Task: estimate the PBEsol result for orthorhombic Ni5Pt2Co (Cmmm).
Answer: theoretical density 13.22 g cm⁻³, average nearest-neighbor distance 2.534 angstrom, a-axis length 5.097 angstrom, lattice constant b 7.187 angstrom, lattice parameter c 5.093 angstrom and average Pt-site bond length (12 nearest neighbors) 2.545 angstrom

Q: What does r2SCAN+D3(BJ) give for triclinic C3H20Cl2N2O5Pt (P-1) (at a pressure of 2 GPa) (remark: doubtful: two programs disagree under rVV10)?
A: The lattice constant b is 7.283 angstrom.
Experimentally, C3H20Cl2N2O5Pt (P-1) has a = 6.197, b = 8.163, c = 12.978 Å (single crystal, 150 K, single-crystal X-ray diffraction, on the paper's own axes).

Q: What does r2SCAN+rVV10 give for monoclinic C14H24N2NiO15P4 (C2/c) ((001)-plane biaxial strain: +2%)?
A: The largest single-site spin moment (m_max) is 1.686 μB.

Q: What does PET-OMat-S (machine-learned potential) give for trigonal Co6MnTiSc4 (P-3m1)?
A: The formation enthalpy is -0.33 eV atom⁻¹.

Q: What does PBEsol give for trigonal Co5Ir2Pt3 (P3m1)?
A: The mean atomic volume is 12.9 Å³/atom.

Q: What does r2SCAN+SOC give for tetragonal CdPt3Sr2Sb4 (P-4m2)?
A: The calculated E_gap is 0.00 eV.

Q: What does MS-B86bl give for C40 TiSi2 (P6_222) (under biaxial strain of +2% in the (10-10) plane, other dimensions fixed)?
A: The DOS within ~0.2 eV of EF is 0.396 states/eV per atom.

Task: estimate the r2SCAN+D3(BJ) result for monoclinic InAlCl6 (C2/c).
Answer: electron band mass 0.92 m_e

Q: What does r2SCAN give for cubic Laves phase Al2U (uniaxial [001] strain of +3%)?
A: The total magnetic moment per atom is 1.00 μB per atom.

Q: What does HSE06 give for tetragonal NbRb2Br2I4 (I4/mmm) (remark: doubtful: it includes the strain energy of another functional's geometry)?
A: The formation enthalpy is -1.22 eV atom⁻¹.

Q: What does r2SCAN+D3(BJ) give for triclinic C12H8Br2AuN4 (P-1) (at a pressure of 10 GPa)?
A: The mean atomic volume is 9.3 Å³/atom.

Task: estimate the r2SCAN result for La3Ir7Pd2 (R-3m).
Answer: mean atomic volume 18.5 Å³/atom

Q: What does HSE06 give for magnetite (Fe3O4) (uniaxial [110] strain of -1%)?
A: The total magnetic moment per atom is 0.57 μB per atom.
Experimentally, unstrained Fe3O4 (magnetite, Fd-3m) has a saturation moment per atom of 0.57 μB (approximate value).

Q: What does PBEsol+D3(BJ) give for hexagonal B2Cl3I3 (P-6)?
A: The electron band mass is 1.87 m_e.

Q: What does PBEsol give for rhombohedral Ga3Ni4In (R-3m) (ε = +4.5% along [11-20], all other strain components zero)?
A: The DOS within ~0.2 eV of EF is 0.462 states/eV per atom, the elastic strain energy is 17.65 meV per atom and the σ_uniaxial (tensile > 0) is 9.448 GPa.

Q: What does PET-OMAD-S (machine-learned potential) give for monoclinic Sn7S2Se2Te3 (C2/m) (uniaxial [100] strain of +1.5%)?
A: The elastic strain energy is 1.471 meV per atom and the σ_uniaxial (tensile > 0) is 1.093 GPa.